Calculated properties

When PtSi (Pnma) is measured, the plasma energy is 3.69 eV (film, IR ellipsometry). According to r²SCAN, platinum monosilicide (PtSi) [Cmcm, No. 63] has an unscreened Drude plasma energy of 4.29 eV, a lowest bare plasma energy over all polarisations of 3.72 eV, a lowest plasmon energy ħω_pl of 21.16 eV, an absorptance averaged over the solar spectrum in the opaque limit of 49 %, a visible transmittance T_vis at a film thickness of 10 nm of 33 % and a spectral width of the indefinite-permittivity range of 0.00 eV.

At the r²SCAN level, SnLi [P2/m, No. 10] shows an unscreened Drude plasma energy of 6.59 eV, a lowest bare plasma energy over all polarisations of 4.44 eV, a lowest plasmon energy ħω_pl of 13.18 eV, a −ε′/ε″ (633 nm) of 0.69, an absorptance averaged over the solar spectrum in the opaque limit of 25 % and a visible transmittance T_vis at a film thickness of 10 nm of 21 %.